formula	space group	system	functional	remark	result	experiment
PtAg3 intermetallic	Pm-3m	-	GGA-PBEsol	-	density of states within about 0.2 eV of the Fermi level 0.342 states/eV per atom; mean Fermi velocity 8.404 10⁵ m/s	-
CdPb4S4Te	I4/m	+1% uniaxial strain along [100]	HSE	-	calculated smallest direct gap 1.510 eV; energy relative to the unstrained cell 0.476 meV/atom; uniaxial stress, positive in tension 0.615 GPa	-
Y2Li2SiS6	Cc	-	HSE	-	formation energy -1.62 eV per atom	-
lanthanum aluminum silicide LaAl2Si2	P-3m1	-	SevenNet-0 (machine-learned potential)	-	formation energy -0.45 eV per atom	-
Li2GeF6	R3	-	PBEsol+D3	-	formation energy -2.75 eV per atom	-
wurtzite MgSe	-	-	GGA-PBEsol	-	lattice constant a 4.219 Å; lattice constant c 6.782 Å; density 3.280 g/cm³; mean distance to the nearest neighbour 2.569 Å; shortest distance from Se to its first shell of neighbours 2.569 Å; longest distance from Se to its first shell of neighbours 2.576 Å	a = 4.145, c = 6.723 Å (hexagonal); MgSe (cubic): density 4.2 g/cm³
Fe3CoPt2	P2/m	-1.2% biaxial strain in the (010) plane	GGA-PBEsol	-	density of states within about 0.2 eV of the Fermi level 0.593 states/eV per atom; spin polarisation near the Fermi level -37.12 %; largest spin moment on one atom 2.785 μB; mean in-plane stress, positive in tension -4.750 GPa	-
ordered Zr2PtZn0.75Hg0.25	Immm	+3% biaxial strain in the (001) plane, other dimensions held	GGA-PBEsol	-	calculated band gap 0.00 eV	-
BaCaCu8P4	C2/m	-	GGA-PBEsol	-	calculated band gap 0.00 eV	-
WCo2Ni intermetallic	P4/mmm	-	MS1	-	calculated band gap 0.00 eV	-
ordered Rh5Sn0.5Ge2.5	Pm	-1.5% biaxial strain in the (001) plane	r²SCAN	-	longest distance from Sn to its first shell of neighbours 3.144 Å; strain normal to the (001) plane 2.042 %	-
L12 Cu3Pd	-	+2% uniaxial strain along [001]	r²SCAN	-	volume 12.5 Å³ per atom	unstrained Cu3Pd (Pm-3m): volume 12.56 Å³/atom (diffraction)
molybdenum manganese arsenide MoMnAs	P-43m	+1.5% uniaxial strain along [110]	SG4	-	volume 15.2 Å³ per atom	-
Ag3ScAs2O8	C2/m	+1.6% biaxial strain in the (100) plane	r²SCAN	-	calculated band gap 1.37 eV	-
Nb7Mo intermetallic	I4/mmm	-	HSEsol	without LO-TO splitting	highest zone-center phonon frequency 237 cm⁻¹	-
copper tantalum antimonide CuTa2Sb3	P-4m2	-	GGA-PBEsol	without LO-TO splitting	highest zone-center phonon frequency 204 cm⁻¹	-
strontium manganese oxide Sr5Mn5O13	P4/m	-	r2SCAN+rVV10	not the ground state; doubtful: it includes the strain energy of another functional's geometry	formation energy -2.70 eV per atom	-
Hf2Pt3Mn3 intermetallic	Pmmm	-	MACE-MPA-0 (machine-learned potential)	-	lowest optical phonon at the zone centre (negative if imaginary) 84.63 cm⁻¹	-
Sc5Sb4S	I4/mmm	-	PET-OMat-S (machine-learned potential)	-	shear modulus (Hill average) 35.33 GPa; Young's modulus (Hill average) 90.16 GPa; elastic constant C11 108.8 GPa; elastic constant C12 65.17 GPa; elastic constant C13 24.55 GPa; elastic constant C33 158.1 GPa	-
ordered InP0.875Sb0.125	P-4m2	-	HISS+SOC	-	mean electron effective mass 0.10 electron masses	-
V3Ta5	P4/mmm	-	r²SCAN	-	refractive index at 193 nm 1.393	-
hexagonal close-packed Sn	-	-	MS0	-	volume 26.0 Å³ per atom	Sn (I41/amd): volume 27.05 Å³/atom (diffraction)
tin magnesium oxide Sn2MgO3	P21/m	-	r2SCAN+rVV10	-	mean distance from the Mg site to its 4 nearest neighbours 1.983 Å	-
NbTe2	P-6m2	-3% uniaxial strain along [1-100], other dimensions held	HSE06+D3(BJ)	-	density of states within about 0.4 eV of the Fermi level 0.576 states/eV per atom; energy relative to the unstrained cell 9.851 meV/atom; uniaxial stress, positive in tension -4.456 GPa	-
tungsten ruthenium boride W2RuB2	P4/mbm	-	MS-B86bl	-	density of states within about 0.2 eV of the Fermi level 0.616 states/eV per atom	-
SrTlO6Cl	P312	-	r²SCAN	-	volume 13.8 Å³ per atom	-
rubidium copper indium fluoride RbCuInF6	P312	-	MS-B86bl	-	volume 19.0 Å³ per atom	-
chromium oxide Cr2O	Pbcn	on the lattice of Cr2N	HSE	-	density of states within about 0.4 eV of the Fermi level 0.596 states/eV per atom	-
body-centered cubic Pd	-	-	GFN1-xTB (tight binding)	-	volume 15.8 Å³ per atom	Pd (Fm-3m): volume 14.75 Å³/atom (diffraction)
Fr3Bi intermetallic	P63/mmc	-	GGA-PBEsol	-	volume 58.4 Å³ per atom	-
CoB2O4	C2/c	spins up-down-up-down	N12	-	density of states within about 0.4 eV of the Fermi level 0.528 states/eV per atom; largest spin moment on one atom 2.363 μB; energy relative to the parallel start 367.1 meV per Co atom	-
rubidium erbium vanadium oxide Rb3ErV2O8	P-3m1	-	mBEEF	not the ground state	largest spin moment on one atom 2.791 μB	-